DFT results

[HSE06] NaYTiO4 in P-421m: calculated least direct gap = 4.29 eV
[HSE06] Li2BaI4 in Pnma: calculated least direct gap = 3.92 eV
[HSE06] CsPaO3 in Pm-3m: calculated least direct gap = 4.93 eV
[r2SCAN] Ba5B2O2N4 in I4/mmm: calculated least direct gap = 1.44 eV
[HSE06] YScO2Te in Cmcm: calculated least direct gap = 1.77 eV, density = 5.50 g/cm³, energy above competing phases = 41 meV/atom
[HSE06] ordered GeTe0.25S0.75 in R3: calculated least direct gap = 1.18 eV
[HSE06] Y2AsO2 in Cmce: calculated least direct gap = 1.65 eV
[HSE06] SmRhO3 in Pnma (remark: 4f levels left out): calculated least direct gap = 2.40 eV
[r2SCAN+rVV10] CuReO4 in Cmcm: calculated least direct gap = 1.03 eV
[HSE06] Tl3AsO4 (thallium(I) arsenate) in P63: calculated least direct gap = 3.48 eV
[HSE06] LiYS2 in R-3m: calculated least direct gap = 4.01 eV
[HSE06] stibnite-type BiSbSe3: calculated least direct gap = 1.42 eV
[HSE06] Po2O3(SO4) in Pmn21: calculated least direct gap = 4.65 eV
[HSE06] full-Heusler Fe2TiSi: calculated least direct gap = 2.11 eV; vs lab value: Fe2TiSi (full Heusler L2_1, Fm-3m): band gap 0.4 eV (film, 300 K, optical absorption)
[HSE06] Li2PdH6 in Fm-3m: calculated least direct gap = 4.82 eV
[HSE06] half-Heusler LiMgP in F-43m: calculated least direct gap = 3.32 eV
[r2SCAN] KCu4AsS4 in P21: calculated least direct gap = 1.47 eV
[HSE06+D3] AlAs (aluminum arsenide): calculated least direct gap = 3.16 eV, density = 3.82 g/cm³, energy above competing phases = -547 meV/atom; vs lab value: smallest direct gap 3.02 eV (300 K), density 3.76 g/cm³ (zincblende)
[HSE06] ordered Sn0.5Ge0.5O in P21: calculated least direct gap = 3.05 eV
[HSE06] CaMg2N2 (calcium magnesium nitride) in P-3m1: calculated least direct gap = 3.26 eV; vs lab value: band gap 3.2 eV (trigonal P-3m1, powder, 300 K, diffuse reflectance)
[HSE06] KNa2BN2 in I4/mmm: calculated least direct gap = 3.57 eV
[PBE0] Tl2TiF6 in P-3m1: calculated least direct gap = 6.52 eV, density = 6.12 g/cm³
[r2SCAN+rVV10] AcAlN2 in P21/c: calculated least direct gap = 3.05 eV
[HSE06] BaCu4S3 in Cmcm: calculated least direct gap = 0.89 eV